Calculated properties

## PtCdSeTe (No. 123)
PET-OMAD-S (machine-learned potential) results
average volume per atom: 21.7 Å^3/atom

## SnC2O6 (C222)
GGA-PBEsol results
average volume per atom: 12.0 Å^3/atom

## CuFeP (P-62m), at 6 GPa
GGA-PBE results
average volume per atom: 11.5 Å^3/atom

## Nb6CN2 (No. 162), P-31m ordering, 33% unlike pairs
GGA-PBEsol results
average volume per atom: 13.3 Å^3/atom

## NaLaTi2O6 (sodium lanthanum titanate) (No. 121), under uniaxial strain of -0.75% in the [001] direction
SevenNet-0 (machine-learned potential) results
average volume per atom: 11.7 Å^3/atom

## cubic sodium thioantimonate, under uniaxial strain of -2% in the [111] direction
GGA-PBEsol results
average volume per atom: 22.3 Å^3/atom
expt.: unstrained Na3SbS4 (P-421c): volume 23.39 Å³/atom (diffraction)

## RhPt3Al6 (P3m1)
GGA-PBEsol results
average volume per atom: 15.7 Å^3/atom

## W4S3Se4Te (No. 156)
optB88-vdW results
average volume per atom: 20.9 Å^3/atom

## MgZn2O3 (Cm), Cm order with 50% unlike pairs
MACE-MPA-0+D3(BJ) (machine-learned potential) results
average volume per atom: 12.0 Å^3/atom

## aluminum gallium oxide (AlGa3O6) (No. 8), under biaxial strain of +0.75% in the (001) plane
GFN1-xTB (tight binding) results
average volume per atom: 11.2 Å^3/atom

## Cd5S3Se2 (No. 160), under biaxial strain of +1% in the (0001) plane
GGA-PBEsol results
average volume per atom: 26.4 Å^3/atom

## ruthenium silicide (Ru3Si2) (No. 187)
GGA-PBEsol results
average volume per atom: 14.4 Å^3/atom

## Na3VO4 (sodium orthovanadate) (No. 121)
r²SCAN results
average volume per atom: 14.7 Å^3/atom

## SiGe5 (No. 119), pressurized to 4.5 GPa
Tersoff (force field) results
average volume per atom: 21.1 Å^3/atom

## titanium palladium nickel silicide (Ti2PdNiSi4) (No. 6), pressurized to 4.5 GPa
GGA-PBEsol results
average volume per atom: 13.4 Å^3/atom

## cadmium zinc gallium oxide (CdZnGa4O8) (No. 12), under biaxial strain of +1% in the (001) plane
SevenNet-0 (machine-learned potential) results
average volume per atom: 11.4 Å^3/atom

## W2Ta2Ge3Si5 (No. 6)
optB88-vdW results
average volume per atom: 15.2 Å^3/atom

## hexagonal BaVSe3 (No. 194), under biaxial strain of +3% in the (0001) plane
GGA-PBE results
average volume per atom: 26.7 Å^3/atom
expt.: unstrained BaVSe3 (P63/mmc): volume 24.87 Å³/atom (diffraction)

## VWO5 (I4mm)
WC results
average volume per atom: 16.4 Å^3/atom

## Ba6N2PSb (P4/mmm)
PET-OMat-S (machine-learned potential) results
average volume per atom: 33.4 Å^3/atom

## Ga3As2Sb (I-4m2)
GGA-PBEsol results
average volume per atom: 24.6 Å^3/atom

## TiCr3N2 (Imm2)
r²SCAN results
average volume per atom: 9.9 Å^3/atom

## HfGeO4 (hafnium germanate) (No. 7)
MACE-MPA-0 (machine-learned potential) results
average volume per atom: 10.7 Å^3/atom
expt.: HfGeO4 (I41/a): volume 10.34 Å³/atom (diffraction)

## Cu7Al (R-3m), -0.8% biaxial strain in the (11-20) plane
GGA-PBEsol results
average volume per atom: 11.7 Å^3/atom